Simulation summary

Calculations on RuCu2 [Fm-3m] with PBEsol yield a maximum local spin moment of 1.200 μ_B.

With PBEsol, we obtain for cubic ZnMgTi4S8 [F-43m, No. 216] (remark: doubtful) a maximum local spin moment of 0.013 μ_B and a spin polarisation in the vicinity of the Fermi level of 11.41 %.

Calculations on hexagonal In2CuGeO6 [P-6m2, No. 187] ((11-20)-plane biaxial strain: +3%, cell clamped out of plane) with PBEsol+D3(BJ) yield a maximum local spin moment of 0.585 μ_B.

With PBEsol, we obtain for a sheet of NiPS3 (remark: not the ground state) a maximum local spin moment of 1.096 μ_B.

With revPBE, we obtain for rhombohedral As2FeGaO6 [R3, No. 146] a maximum local spin moment of 3.948 μ_B.

Calculations on orthorhombic dicalcium ruthenate [Cmce, No. 64] with HSEsol yield a maximum local spin moment of 1.510 μ_B. In the lab, Ca2RuO4 (Pbca) shows an ordered moment of 1.3 μB (for Ru, by neutron diffraction, on a powder).

With HSE06, we obtain for a sheet of HfMoS4 (remark: doubtful) a maximum local spin moment of 1.457 μ_B.

Calculations on orthorhombic MnSiO4 [Cmmm, No. 65] (biaxial ε∥ = -0.5%, (001) plane) with PBE yield a maximum local spin moment of 2.567 μ_B, a strain energy of 0.761 meV atom⁻¹ and a direction-averaged in-plane stress σip (positive for tension) of -2.329 GPa.

With WC, we obtain for rhombohedral Cr2BiYO6 [R3, No. 146] (biaxial ε∥ = +2.4%, (0001) plane) a maximum local spin moment of 2.844 μ_B.

Calculations on cubic CrK3F6 [Fm-3m, No. 225] with AM05 yield a maximum local spin moment of 2.834 μ_B.

With WC, we obtain for pyrophanite (MnTiO3) [R-3] (remark: not the ground state) a maximum local spin moment of 4.389 μ_B. In experiments on MnTiO3 (R-3), the ordered moment is 4.529 μB (for Mn, 5 K, neutron powder diffraction).

With r2SCAN, we obtain for tetragonal CrCuCs4F8 [I4/mcm, No. 140] a maximum local spin moment of 3.640 μ_B.